formula & space group & system & measured & method & remark & result \\
\hline
InBAl4N6 & Cm & - & - & MACE-MPA-0 (machine-learned potential) & without LO-TO splitting & ω_max(Γ) 871 cm-1 \\
monoclinic ordered In₀.₄Ga₀.₆As & C2 & - & - & r2SCAN & - & hole effective mass mh* harmonically averaged over directions 0.089 m_0 \\
SnPbCl4 & P2/m & - & - & PBE+rVV10L & - & hole effective mass mh* harmonically averaged over directions 1.206 m_0 \\
tetragonal HfZr₂SiO₈ & P-4m2 & - & - & PBE & - & CBM effective mass 0.39 m_0 \\
Na4Au2SbAs & Amm2 & - & - & HSE06@PBE & - & computed band gap Eg 0.76 eV \\
tetragonal ordered W₀.₅Mo₀.₅O₃ & P4cc & +0.75% [001] uniaxial strain & - & PBEsol & - & average strain perpendicular to the loading direction -0.122 % \\
monoclinic In₃As₂Sb & Cm & Cm ordering, 44% unlike pairs & - & MACE-MPA-0 (machine-learned potential) & - & Debye temperature from elastic constants 193.8 K \\
SiGe9 & Imm2 & - & - & LDA & - & mean atomic volume 22.3 Å³/atom \\
hexagonal Ni₃AgCuIn & P-6m2 & 10 GPa & - & PBE & - & computed band gap Eg 0.00 eV \\
rhombohedral Co₃Ge₂S₂ & R-3m & -1.2% [0001] uniaxial strain & - & PBEsol & - & mean atomic volume 13.1 Å³/atom \\
hexagonal ordered Mg₀.₅Zn₀.₅O & P-6m2 & -0.8% [0001] uniaxial strain & - & PBEsol & without LO-TO splitting & ω_max(Γ) 500 cm-1 \\
trigonal MoSnSi & P3₂12 & -1% biaxial strain parallel to (0001) & - & HSE06@PBE & - & computed band gap Eg 0.58 eV \\
tetragonal ordered Sn₀.₂Si₀.₈C & I-4m2 & +3.38% [110]/[001] shear strain & - & GFN1-xTB (tight binding) & - & hole effective mass mh* harmonically averaged over directions 0.870 m_0; energy difference ΔE with respect to the unstrained lattice 5.908 meV atom⁻¹; shearing stress (τ) 4.812 GPa \\
orthorhombic K₂Au₂I₃Br₃ & Fmm2 & same cell size and shape as K₂Au₂I₃Cl₃ & - & HSE06 & - & computed Eg (direct) 0.683 eV \\
trigonal In₈TeS₃Se₄ & P3m1 & -1% [1-100] uniaxial strain & - & PBE+D3(BJ) & - & energy difference ΔE with respect to the unstrained lattice 0.514 meV atom⁻¹; stress along the uniaxial loading direction (positive for tension) -0.552 GPa \\
Ni5Ga3 & Cmmm & -2% uniaxial strain along [001] & unstrained Ni5Ga3 (Cmmm): volume = 11.92 Å³/atom (diffraction) & PET-OMAD-S (machine-learned potential) & - & mean atomic volume 11.4 Å³/atom \\